Formula & Symmetry & Case & Method & Remark & Result & experiment \\
\hline
layered VLiO$_2$ & R$\bar{3}$m & - & r2SCAN & - & computed min. direct gap 0.69 eV & - \\
B2 AlIr & Pm$\bar{3}$m & - & SCAN & - & lattice parameter a 2.969 Å & a = 2.988 Å (B2, Ir-rich, nominal 49 at.% Al, ingot alloy, XRD) \\
barite-type PbSO$_4$ & - & - & r2SCAN & - & atomization energy per atom 4.44 eV atom⁻¹ & cohesive energy 2390.4 kJ/mol (standard enthalpy of atomisation at 298 K) \\
rhodochrosite (manganese carbonate) & R-3c & - & RPBE & - & elastic constant C$_{33}$ 103 GPa; elastic constant C$_{44}$ 27.6 GPa; elastic constant C$_{66}$ 44.9 GPa & C33 133 GPa (Brillouin scattering), C44 44.5 GPa (Brillouin scattering), C66 66 GPa (Brillouin scattering) \\
cubic perovskite ZnKF$_3$ & - & at the r2SCAN geometry & HSE06 & on the structure from r²SCAN, of the electrons alone, at long wavelengths & optical index n 1.48; birefringence Δn 0.000 & refractive index 1.53 (at 589 nm) \\
VCu$_2$RbS$_4$ & Ama2 & - & revTPSS & - & formation energy -0.8 eV atom⁻¹ & - \\
smithsonite (ZnCO$_3$) & - & - & MS2 & - & formation energy -1.4 eV atom⁻¹ & formation enthalpy -818 kJ/mol, or -1.7 eV/atom (298 K) \\
YbPO$_4$ & I4$_1$/amd & - & AM05 & - & spin moment at the Yb site 0.81 μ_B & - \\
NdTe$_2$ & P4/nmm & - & vdW-DF2 & - & formation energy -1.2 eV atom⁻¹ & - \\
Cs$_4$GeP$_4$Se$_{12}$ & Pca2$_1$ & - & vdW-DF2 & - & lattice parameter a 15.021 Å; unit-cell parameter b 7.776 Å; cell length c 25.675 Å & a = 14.327, b = 7.62, c = 24.63 Å (293 K, diffraction, on the paper's own axes) \\
half-Heusler CoTiSb & - & - & AM05 & - & isotropic shear modulus 82.8 GPa; Young's modulus (isotropic average) 211 GPa; Poisson coefficient ν in the isotropic approximation 0.276; elastic constant C$_{11}$ 288 GPa; elastic constant C$_{12}$ 91.3 GPa; elastic constant C$_{13}$ 91.3 GPa & Young's modulus 196 GPa (half-Heusler, polycrystal, PEM) \\
L12 CrPt3 & Pm-3m & - & MS2 & - & cell volume per atom 14 Å3/atom & volume 14.52 Å³/atom (diffraction) \\
Sr4V2O4(Se2O5)(SeO3)4 & Fdd2 & - & rVV10 & - & computed min. direct gap 2.53 eV & band gap 2.66 eV (powder, UV-vis diffuse reflectance) \\
C & Fd$\bar{3}$m & - & BEEF-vdW & - & isotropic shear modulus 524 GPa; Young's modulus (isotropic average) 1117 GPa; Poisson coefficient ν in the isotropic approximation 0.0667; elastic constant C$_{11}$ 1058 GPa; elastic constant C$_{12}$ 116 GPa; elastic constant C$_{13}$ 116 GPa & shear modulus 536 GPa (diamond, treated as isotropic solid), Young's modulus 1000 GPa (diamond), Poisson's ratio 0.0691 (diamond, single crystal, average over directions), C11 1076 GPa (diamond, 300 K), C12 125 GPa (cubic, single crystal) \\
Tl-2212 (Cu$_2$CaBa$_2$Tl$_2$O$_8$) & - & - & HSE06+D3 & - & Debye temperature 368 K & Debye temperature 254 K \\
Tl3VS4 & I-43m & - & SCAN & - & formation energy -0.7 eV atom⁻¹ & - \\